Simulation summary

compound, symmetry, system, functional, remark, result, lab value
InScS2, P2, -, PET-MAD-S 1.6 (machine-learned potential), -, average volume per atom 23.1 A^3/atom, -
RbCdCO3H, P-6m2, at the lattice parameters of KCdCO3H, PBEsol, -, calculated bandgap energy 1.22 eV, -
MgHg2S3, Cc, -, SevenNet-0 (machine-learned potential), without LO-TO splitting, highest optical phonon frequency at Γ 313 cm-1, -
gray arsenic, -, under uniaxial strain of -2% in the [1-100] direction, rVV10, -, energy relative to the unstrained structure 2.250 meV/atom; uniaxial normal stress (compression negative) -1.488 GPa, -
Ni7Cu2, P-31m, -, PET-OMat-S (machine-learned potential), -, bulk modulus B 193 GPa, -
Lu2RuIr, Fm-3m, -, HSE06, -, mean density of states in a window of roughly ±0.2 eV centred on EF 0.363 states/eV per atom; average Fermi velocity 9.541 10⁵ m/s; isotropic Poisson ratio (VRH) 0.265; polycrystalline longitudinal sound velocity 4.200 km s⁻¹; aggregate shear-wave velocity VS 2.376 km s⁻¹; ΘD (elastic) 297.6 K, -
Ti4PtNiAl6, Imm2, -, EAM (force field), -, bulk modulus B 102 GPa, -
Hf2Zr3N4, P-3m1, -, r2SCAN, -, a-axis lattice constant 3.220 Å; lattice constant c 13.21 Å; calculated density 9.608 g/cm³; average nearest-neighbor distance ⟨dNN⟩ 2.266 Å; distance from hafnium to the closest atom in its first coordination shell 2.228 Å; longest Hf–X distance (X = first-shell neighbor) 2.252 Å, -
Nb2Se, C2/m, -, PBEsol, -, average volume per atom 18.1 A^3/atom, volume = 18.51 Å³/atom (diffraction)
Pd2NiSi4, C2/m, -, PBEsol, doubtful: it relaxed to a cell whose proportions differ from the given one's by over 8%, average volume per atom 14.6 A^3/atom, -
Lu2Mo2C3, C2/m, biaxially strained by -0.75% in the (001) plane, PET-OMat-S (machine-learned potential), -, energy relative to the unstrained structure 1.767 meV/atom; ⟨σ∥⟩ (tension positive) -2.641 GPa, -
AlSc2InN4, P2/m, -, PBEsol, -, calculated density 5.489 g/cm³; average nearest-neighbor distance ⟨dNN⟩ 2.178 Å; a-axis lattice constant 5.351 Å; lattice constant b 3.158 Å; lattice constant c 5.469 Å; angle between the a and c axes of the conventional cell 109.6 degrees, -
tungstenite (tungsten disulphide), P6_3/mmc, [1-100]–[0001] shear strain: +1.2%, HSE06+D3, -, average nearest-neighbor distance ⟨dNN⟩ 2.391 Å; distance from tungsten to the closest atom in its first coordination shell 2.391 Å; longest W–X distance (X = first-shell neighbor) 2.392 Å, -
Mn2Pd3Ag4Au2, C2/m, "AFM, alternating (001) planes", HSE06, -, average volume per atom 16.6 A^3/atom, -
AlSbSe, P2_1/m, -, HSE06+D3, -, calculated bandgap energy 1.89 eV, -
beta-MoNi4, -, "uniaxial strain ∥ [110]: +1.5%, transverse dimensions constant", PET-OMat-S (machine-learned potential), -, energy relative to the unstrained structure 2.587 meV/atom; uniaxial normal stress (compression negative) 4.690 GPa, -
La6GeTe3S2, C2/m, under uniaxial strain of +2.4% in the [010] direction, r2SCAN, -, a-axis lattice constant 7.529 Å; lattice constant b 13.42 Å; lattice constant c 7.814 Å; calculated density 6.032 g/cm³; average nearest-neighbor distance ⟨dNN⟩ 3.064 Å; distance from lanthanum to the closest atom in its first coordination shell 2.989 Å, -
MgLa3Ru, Pm-3m, biaxially strained by -0.5% in the (001) plane, PET-MAD-S 1.6 (machine-learned potential), -, average volume per atom 33.6 A^3/atom, -
ordered In0.5Ga0.5As, Pmm2, -, OFR2, doubtful, average Fermi velocity 10.32 10⁵ m/s, -
Sr2Sc2O5, P4/mmm, -, LDA (VWN), -, calculated Eg^dir 1.962 eV, -
MgLaIrGe2, I-4m2, +1.2% uniaxial strain along [001], HSEsol, -, average volume per atom 19.2 A^3/atom, -
Nb3VC3, R3m, -, PBEsol, -, average volume per atom 11.6 A^3/atom, -
In3GaAs3P, P4/mmm, -, MACE-MPA-0 (machine-learned potential), -, average volume per atom 21.9 A^3/atom, -
Hf2Ni3CuGa2, P3m1, under uniaxial strain of +0.75% in the [0001] direction, r2SCAN, -, average volume per atom 14.3 A^3/atom, -